First-principles data

According to r2SCAN+rVV10, SbTeBr (P3m1) has a calculated least direct gap of 0.99 eV and a calculated band gap with spin-orbit coupling of 0.72 eV.
At the r2SCAN+U level, Sn₂MoO₆ (P4₂/mnm, tetragonal) shows a calculated least direct gap of 1.58 eV and a calculated band gap with spin-orbit coupling of 1.59 eV.
According to r2SCAN meta-GGA, LaP2 (Cc) has a calculated least direct gap of 1.00 eV.
According to r2SCAN meta-GGA, chalcopyrite CuGaS₂ (I-42d, tetragonal) has a calculated least direct gap of 1.25 eV. Experimentally, it has a band gap of 2.5 eV (chalcopyrite, 298 K).
According to r2SCAN+rVV10, perovskite BaZrS₃ (Pnma, orthorhombic) has a calculated least direct gap of 1.33 eV. Measurements on it find a band gap of 1.85 eV (distorted perovskite, ceramic, optical measurement).
According to r2SCAN meta-GGA, Li₈NbO₆ (P-1, triclinic) has a calculated least direct gap of 0.78 eV.
According to r2SCAN+rVV10, ThHTeBr (R3m, rhombohedral) has a calculated least direct gap of 2.42 eV and a calculated band gap with spin-orbit coupling of 2.01 eV.
At the r2SCAN+U level, trirutile-type NiTa₂O₆ shows a calculated least direct gap of 3.46 eV and a calculated band gap with spin-orbit coupling of 3.37 eV.